Computed values

With PET-OMat-S (machine-learned potential), we obtain for intermetallic Ti3IrRh2 (P4/mmm) a volume of 15 Å³/atom.
Calculations on intermetallic Au2AgIn (P4/mmm) with DFT-PBEsol yield an elastic constant C13 of 112.3 GPa, an elastic constant C33 of 190.9 GPa, an elastic constant C44 of 25.72 GPa, a Drude plasma energy (mean over directions) of 8.341 eV, a Drude plasma energy (in the basal plane) of 8.517 eV and a Drude plasma energy (along c) of 7.979 eV.
Calculations on zinc indium tin oxide (ZnIn2SnO6) (R-3) with PET-OMat-S+D3(BJ) (machine-learned potential) (remark: without LO-TO splitting) yield a highest zone-center phonon frequency of 626 cm-1.
With DFT-PBEsol, we obtain for rubidium mercury telluride (Rb2HgTe) (Fm-3m) a lowest optical phonon at the zone centre (negative if imaginary) of 33.45 cm⁻¹, a mean electronic relative permittivity of 6.565, a long-wavelength refractive index (mean over directions) of 2.562 and a birefringence (extraordinary less ordinary index) of 0.000.
Calculations on Al2BP2As (P3m1) ((10-10) plane strained biaxially by -1.5%) with DFT-PBEsol yield a lowest optical phonon at the zone centre (negative if imaginary) of 80.45 cm⁻¹, a mean lattice thermal conductivity at 300 K of 38.60 W/(m K), a lattice thermal conductivity across the c axis at 300 K of 42.78 W/(m K), a lattice thermal conductivity along the c axis at 300 K of 30.26 W/(m K) and a mean lattice thermal conductivity at 300 K with a single isotope of each element of 38.86 W/(m K).
Calculations on intermetallic Ta5W (P-3m1) (P = 4 GPa) with rev-vdW-DF2 yield a density of states within about 0.2 eV of the Fermi level of 1.121 states/eV per atom.
With CHGNet 0.3.0 (machine-learned potential), we obtain for fluorite-type cobalt disilicide (Fm-3m) ((111) plane strained biaxially by +2%) a volume of 13 Å³/atom. When unstrained CoSi2 (Fm-3m) is measured, the volume is 12.87 Å³/atom (diffraction).
With DFT-PBEsol, we obtain for GaAl2PAs2 (I-4m2) a lattice constant a of 3.966 Å, a lattice constant c of 16.77 Å, a density of 3.835 g/cm³, a mean distance to the nearest neighbour of 2.417 Å, a shortest distance from As to its first shell of neighbours of 2.444 Å and a longest distance from As to its first shell of neighbours of 2.445 Å.
Calculations on intermetallic Ta2Zr5 (I4/mmm) with LAK (remark: doubtful: it includes the strain energy of another functional's geometry) yield a formation energy of 0.1 eV/atom.
With rSCAN, we obtain for cubic BaFeO3 (Pm-3m) a net magnetic moment of 0.8 μB/atom. In experiments on it, the saturation moment per atom is 0.7 μB (cubic perovskite, powder, in a saturating field, magnetisation).
Calculations on CdMgZnSSe2 (Cc) with DFT-PBEsol (remark: without LO-TO splitting) yield a highest zone-center phonon frequency of 338 cm-1.
Calculations on intermetallic TaVMo2 (C2/m) with DFT (r2SCAN) yield a density of 11.28 g/cm³, a mean distance to the nearest neighbour of 2.695 Å, a lattice constant a of 5.447 Å, a lattice constant b of 8.750 Å, a lattice constant c of 2.795 Å and a β of the conventional cell of 110.5 °.